{"compound": "Gd2S3-type Y2O3", "space_group": "Pnma", "method": "DFT (PBEsol)", "volume per atom [Å³/atom]": 13, "measured": "Y2O3 (Ia-3): volume = 14.91 Å³/atom (diffraction)"}
{"compound": "AlFeRu2", "space_group": "Fm-3m", "system": "(110)-plane biaxial strain: +0.8%", "method": "PBEsol+DMFT", "remark": "not the ground state", "largest long-lived d-shell local moment in the paramagnetic state [μ_B]": 2.526, "maximum short-time (τ = 0) d-shell moment [μ_B]": 2.781}
{"compound": "AlCu3", "space_group": "P6_3/mmc", "method": "PET-MAD-S 1.6 (machine-learned potential)", "volume per atom [Å³/atom]": 12}
{"compound": "PtAu4Zn4", "space_group": "I4/mmm", "method": "LDA (VWN)", "average DOS within approximately ±0.2 eV of the Fermi level [states/eV per atom]": 0.342}